First-principles data

Crystal & Symmetry & Functional & Volume [Å³/atom] & experiment \\
\hline
ZrPd$_{2}$Au & I4/mmm, no. 139 & EAM (force field) & 18 & - \\
NaScP$_{2}$O$_{7}$ & C2, no. 5 & hybrid DFT (HSE06) & 12 & NaScP2O7 (P21/c): volume 13.09 Å³/atom (293 K, diffraction) \\
Pt3Au2 & R-3m & DFT (PBEsol) & 16 & - \\
YNiGa$_{2}$ & Cmcm, no. 63 & HISS & 17 & volume 17.18 Å³/atom (diffraction) \\
Ba$_{4}$SrCa$_{3}$Te$_{8}$ & R$\bar{3}$m, no. 166 & PET-MAD-S 1.6 (machine-learned potential) & 38 & - \\
WMo$_{2}$S$_{4}$Te$_{2}$ & Cm, no. 8 & r²SCAN+D3(BJ) & 20 & - \\
Tl$_{5}$BiSe$_{4}$ & C2/m, no. 12 & hybrid DFT (HSE06) & 33 & - \\
Sc5As4Se & I4/m & PET-OMAD-S (machine-learned potential) & 20 & - \\
ZrTi2GeO8 & Cmm2 & DFT (r2SCAN) & 11 & - \\
BaCuGa$_{2}$ & Cmcm, no. 63 & DFT (r2SCAN) & 23 & - \\
CaSn$_{2}$S$_{5}$ & P$\bar{1}$, no. 2 & PET-MAD-S 1.6 (machine-learned potential) & 25 & - \\
Pd$_{2}$Ni$_{6}$N & Fm$\bar{3}$m, no. 225 & SevenNet-l3i5 (machine-learned potential) & 11 & - \\
Cs$_{2}$N$_{3}$Br & P4/mbm, no. 127 & DFT (PBEsol) & 27 & - \\
Mo$_{2}$WNi$_{3}$P$_{3}$ & Amm2, no. 38 & DFT (PBEsol) & 12 & - \\
fergusonite LuNbO$_{4}$ & - & SevenNet-l3i5 (machine-learned potential) & 12 & - \\
AgTeF$_{6}$ & Fm$\bar{3}$m, no. 225 & DFT (PBEsol) & 20 & - \\